Computed values

| Formula | Symmetry | Case | observed | Method | Result |
|---|---|---|---|---|---|
| Y$_5$InN$_6$ | P2/m, no. 10 | +2.4% biaxial strain in the (010) plane | - | HSE06 | lattice parameter a 6.082 Å; cell length b 3.391 Å; cell length c 8.565 Å; ρ 6.048 g/cm³; average nearest-neighbour interatomic distance 2.421 Å; shortest Y–X distance (X in the first shell) 2.421 Å |
| MgCdPbZnSe4 | I-4 | - | - | r2SCAN | lattice parameter a 6.264 Å; cell length c 11.73 Å; ρ 5.234 g/cm³; average nearest-neighbour interatomic distance 2.564 Å; shortest Se–X distance (X in the first shell) 2.461 Å; longest Se–X distance (X = first-shell neighbor) 2.943 Å |
| Ga$_2$AlN$_3$ | P31m, no. 157 | - | - | r2SCAN | lattice parameter a 5.466 Å; cell length c 5.124 Å; ρ 5.221 g/cm³; average nearest-neighbour interatomic distance 1.912 Å |
| YGaO$_2$S | P4mm, no. 99 | - | - | r2SCAN | lattice parameter a 3.723 Å; cell length c 5.559 Å; ρ 4.798 g/cm³; average nearest-neighbour interatomic distance 2.091 Å |
| BaY$_2$O$_4$ (barium yttrium oxide) | Fd$\bar{3}$m, no. 227 | - | - | r2SCAN | lattice parameter a 9.956 Å; ρ 5.103 g/cm³; average nearest-neighbour interatomic distance 2.332 Å; shortest O–X distance (X in the first shell) 2.303 Å; longest O–X distance (X = first-shell neighbor) 2.510 Å |
| Ni3In | P63/mmc | -1.6% uniaxial strain along [1-100] | unstrained Ni3In (γ, D0_19, P63/mmc): a = 5.332, c = 4.234 Å | r2SCAN | lattice parameter a 5.235 Å; cell length c 4.197 Å; ρ 9.588 g/cm³; average nearest-neighbour interatomic distance 2.505 Å; shortest Ni–X distance (X in the first shell) 2.467 Å; longest Ni–X distance (X = first-shell neighbor) 2.853 Å |
| SnSi$_3$ | R$\bar{3}$m, no. 166 | +3% biaxial strain in the (0001) plane | - | r2SCAN | lattice parameter a 4.168 Å; cell length c 39.38 Å; ρ 3.413 g/cm³; average nearest-neighbour interatomic distance 2.444 Å; shortest Si–X distance (X in the first shell) 2.350 Å; longest Si–X distance (X = first-shell neighbor) 2.610 Å |
| ZrN (zirconium mononitride) | P$\bar{6}$2m, no. 189 | -1.2% biaxial strain in the (0001) plane | unstrained ZrN (Fm-3m): density 7.35 g/cm³ (theoretical full density) | r2SCAN | lattice parameter a 5.409 Å; cell length c 3.068 Å; ρ 6.742 g/cm³; average nearest-neighbour interatomic distance 2.209 Å; shortest Zr–X distance (X in the first shell) 2.188 Å; longest Zr–X distance (X = first-shell neighbor) 2.249 Å |
| Y2NiZnSi2 | Pmm2 | at 2.5 GPa | - | r2SCAN | lattice parameter a 3.977 Å; cell length b 4.022 Å; cell length c 6.938 Å; ρ 5.358 g/cm³; average nearest-neighbour interatomic distance 2.514 Å; shortest Zn–X distance (X in the first shell) 2.353 Å |
| WF$_3$ (tungsten(III) fluoride) | C2/m, no. 12 | +2.4% biaxial strain in the (001) plane | - | r2SCAN+rVV10 | lattice parameter a 4.647 Å; cell length b 8.043 Å; cell length c 5.355 Å; ρ 8.351 g/cm³; average nearest-neighbour interatomic distance 2.064 Å; shortest W–X distance (X in the first shell) 2.063 Å |
| K2AuCuTe2 | P-6m2 | - | - | r2SCAN | lattice parameter a 4.604 Å; cell length c 9.901 Å; ρ 5.427 g/cm³; average nearest-neighbour interatomic distance 2.980 Å |
| RuO2 | Pa-3 | - | a = 4.859 Å (time-of-flight neutron powder diffraction); RuO2 (tetragonal, P42/mnm): density 6.97 g/cm³ (relative density) | r2SCAN | lattice parameter a 4.844 Å; ρ 7.777 g/cm³; average nearest-neighbour interatomic distance 1.983 Å |
| TaNb$_6$Pd | I4/mmm, no. 139 | - | - | r2SCAN | lattice parameter a 4.639 Å; cell length c 13.09 Å; ρ 9.956 g/cm³; average nearest-neighbour interatomic distance 2.807 Å |
| Sc2Mg | Cmcm | - | - | r2SCAN | lattice parameter a 3.428 Å; cell length b 16.27 Å; cell length c 5.137 Å; ρ 2.648 g/cm³; average nearest-neighbour interatomic distance 3.143 Å; average distance between Mg and its 12 nearest neighbours 3.227 Å |
| Ga$_2$Al$_3$P$_3$As$_2$ | Imm2, no. 44 | at 1 GPa | - | r2SCAN | lattice parameter a 3.908 Å; cell length b 19.54 Å; cell length c 5.526 Å; ρ 3.645 g/cm³; average nearest-neighbour interatomic distance 2.374 Å; shortest Al–X distance (X in the first shell) 2.365 Å |
| tetragonal scheelite bismuth orthovanadate | - | - | a = 5.147, c = 11.722 Å (tetragonal scheelite type); BiVO4 (pucherite, Pbcn): density 6.57 g/cm³ (calculated from X-ray cell) | r2SCAN | lattice parameter a 5.121 Å; cell length c 11.62 Å; ρ 7.058 g/cm³; average nearest-neighbour interatomic distance 1.841 Å; average distance between V and its 4 nearest neighbours 1.723 Å |